HfP2S6 (Fdd2) | HSE06 hybrid DFT | calculated band gap 3.24 eV
CdI2-type magnesium dichloride | r²SCAN+rVV10 | calculated band gap 6.33 eV; vs experiment: MgCl2 (R-3m): band gap 9.2 eV
orthorhombic CsHgS3Sb (Cmc21) | HSE06 hybrid DFT | calculated band gap 2.10 eV
Cs2SbICl5 (Cmmm) | HSEsol | calculated band gap 0.24 eV
monoclinic B4Mn3Nb (Pm) | r2SCAN meta-GGA | calculated band gap 0.00 eV
tetragonal CdSiP2 (cadmium silicon phosphide) (I-42d), start: r²SCAN | GW (G₀W₀@r²SCAN) | calculated band gap 2.17 eV; vs experiment: band gap 2.2 eV
SbSeI (Pnma) | HSE06 hybrid DFT | calculated band gap 2.01 eV; vs experiment: optical gap 1.63 eV (optical absorption)
cubic Cl6Cs2NaRh (Fm-3m) | DFT (PBE) | calculated band gap 1.26 eV
cubic Rb2TiBr6 (rubidium hexabromotitanate(IV)) (Fm-3m) | DFT (PBE) | calculated band gap 1.52 eV
rhombohedral CsHg2LiS3 (R3m) | G0W0 with spin-orbit coupling | calculated band gap 1.57 eV
triclinic CsNiO2 (P-1) | r²SCAN+U | calculated band gap 1.74 eV
trigonal CeCl6Pb (P-31c) | HSE06 hybrid DFT | calculated band gap 2.16 eV
monoclinic Fe2Li2NiO5 (C2/c) | r²SCAN+U | calculated band gap 2.36 eV
rhombohedral Cd3O6Se (R3), start: r²SCAN | GW (G₀W₀@r²SCAN) | calculated band gap 2.02 eV
triclinic F5FePd (P-1) | HSE06 hybrid DFT | calculated band gap 3.76 eV
LiCdGa3Sb4 (I222) | HSE06 hybrid DFT | calculated band gap 0.46 eV
tetragonal Co2CsO4 (I-4) | r2SCAN meta-GGA | calculated band gap 0.35 eV
Ba4Zr3TiO12 (Amm2) | HSE06 hybrid DFT | calculated band gap 4.55 eV
monoclinic AuCl3Rb (C2/m) | HSE06 hybrid DFT | calculated band gap 0.89 eV
Ca2CdP2 (Cmc21) | HSE06 hybrid DFT | calculated band gap 2.01 eV; vs experiment: optical gap 1.98 eV (at an unstated temperature, by optical measurements)
orthorhombic AgMnO4 (silver permanganate) (Imma) | r2SCAN meta-GGA | calculated band gap 0.38 eV
hexagonal BCNa (P63/mmc) | evGW0 | calculated band gap 1.89 eV
monoclinic C15F2Tl2 (Pm) | HSE06 hybrid DFT | calculated band gap 0.00 eV
Na2LiCuMo2O8 (C2/m) | r2SCAN meta-GGA | calculated band gap 1.81 eV
monoclinic BaS4SnTl2 (Cc) | r²SCAN+rVV10 | calculated band gap 1.70 eV
orthorhombic Be2LiN3Sr2 (Immm) | r²SCAN+rVV10 | calculated band gap 1.25 eV
trigonal BaMg5Sb4 (P-3m1) | HSE06 hybrid DFT | calculated band gap 0.83 eV
BaThO3 (I4/mmm) | r2SCAN meta-GGA | calculated band gap 4.22 eV
trigonal HgIn2Se4 (mercury indium selenide) (P3m1) | HSE06 hybrid DFT | calculated band gap 0.00 eV; vs experiment: HgIn2Se4 (I-4): band gap 1.58 eV (experimental column of Table 2)
monoclinic SBr2 (sulfur dibromide) (P21) | r²SCAN+D4 | calculated band gap 1.42 eV
hexagonal BCsO4Si (P63mc) | DFT (PBE) | calculated band gap 5.56 eV
rhombohedral AsPd3RbTe3 (R3m) | r²SCAN+rVV10 | calculated band gap 0.00 eV